Simulation summary

| Compound | Symmetry | Method | Result | experiment |
|---|---|---|---|---|
| LaCu2In5 | Immm | r2SCAN meta-GGA | imaginary part of the interband dielectric function at 3 eV 15; imaginary part of the interband dielectric function at 5 eV 4.5 | - |
| CrBr$_{2}$Cl | C2/m | r²SCAN+U+rVV10 shifted to the HSE06 gap | index of refraction at 589 nm for light polarized 37° from the c-axis 2.13; b-axis refractive index at 589 nm 2.23; RI at 589 nm (vibration direction 19° from a) 2.32 | - |
| MoFe$_{3}$Ni$_{12}$ | P4/mmm | HSE06 hybrid DFT | theoretical VBM–CBM gap 0.0 eV | - |
| ordered Ta$_{0.5}$Nb$_{1.5}$Se | C2/m | r2SCAN meta-GGA | second-order elastic constant C$_{46}$ -5.5 GPa | - |
| Ru$_{3}$PtAl$_{4}$ | Pmmm | r2SCAN meta-GGA | g(E$_{F}$) 0.49 per eV per atom | - |
| NaYZrS$_{4}$ | P2/m | r²SCAN shifted to the HSE06 gap | theoretical absorption onset relative to the band gap 1.02 eV; absorption threshold for vertical transitions at α = 10 μm⁻¹ 3.19 eV; α$_{direct}$ at λ = 589 nm 0.20 per μm; ideal solar cell efficiency for a 0.5 μm thick absorber with direct absorption only 10.6 % | - |
| SrNi$_{5}$Sn$_{3}$ | Cmcm | r2SCAN meta-GGA | mean Bader charge on strontium atoms 1.40 e; mean Bader charge on nickel atoms -0.32 e; mean Bader charge on tin atoms 0.07 e | - |
| Mn3Fe9C4 | P1 | r2SCAN meta-GGA | g(E$_{F}$) 0.38 per eV per atom | - |
| Sc$_{2}$MgNi$_{2}$ | Immm | r2SCAN meta-GGA | Mg quadrupolar coupling constant C$_{Q}$ (absolute value) 12.8 MHz; frequency of the uppermost Mg NQR line 3.72 MHz; V$_{zz}$(Ni) 2.88 ×10²¹ V/m²; nickel electric field gradient (EFG) asymmetry parameter 0.40; Ni quadrupolar coupling constant C$_{Q}$ (absolute value) 11.3 MHz; frequency of the uppermost Ni NQR line 5.79 MHz | - |
| L12 HoAl$_{3}$ | - | r2SCAN meta-GGA | volume per atom 19 A^3/atom | HoAl3 (R-3m): volume 18.98 Å³/atom (diffraction) |
| LaCoNi$_{4}$ | Cmmm | r2SCAN meta-GGA | V$_{zz}$(La) 8.50 ×10²¹ V/m²; lanthanum electric field gradient (EFG) asymmetry parameter 0.47; La quadrupolar coupling constant C$_{Q}$ (absolute value) 42.3 MHz; frequency of the uppermost La NQR line 8.87 MHz; V$_{zz}$(Co) -5.14 ×10²¹ V/m²; cobalt electric field gradient (EFG) asymmetry parameter 0.35 | - |
| TiVB$_{4}$ | Immm | r2SCAN meta-GGA | ρλ along the worst axis 11.3 ×10⁻¹⁶ Ω m² | - |
| PdSe$_{2}$ | Pnnm | r2SCAN meta-GGA | mean Pd Bader volume 17.3 Å^3; mean Se Bader volume 22.6 Å^3 | - |
| Ba$_{2}$Au$_{6}$Ge | P$\bar{3}$m1 | HSE06 hybrid DFT | theoretical VBM–CBM gap 0.0 eV | - |
| Ca2Ag2Sn | P4/mbm | r2SCAN meta-GGA | free-carrier plasma frequency 4.30 eV; rms Fermi velocity ⟨v_F²⟩^(1/2) 6.65 ×10⁵ m/s; interconnect figure of merit ρλ 19.5 ×10⁻¹⁶ Ω m²; minimum plasma frequency 3.01 eV; plasma frequency along the direction where it is highest 6.10 eV; electrical resistivity times electron mean free path (ρ·λ) for transport along the best axis 11.0 ×10⁻¹⁶ Ω m² | - |
| Ba$_{2}$CuAu$_{2}$ | C2/m | r2SCAN meta-GGA | reflectivity (450 nm) 42 %; reflectivity (550 nm) 50 %; reflectivity (633 nm) 55 %; reflectivity (650 nm) 56 % | - |